gamma-gallium(II) selenide (space group No. 160), 2D form, N = 2 layers; r2SCAN+rVV10; calculated band gap: 1.92 eV [lab value: GaSe (R3m): band gap 3.0 eV (film, doped, 2 layers, 77 K, Scanning tunnelling spectroscopy)]
Hg3S2Te (space group P3m1); DFT (r2SCAN); calculated band gap: 0.00 eV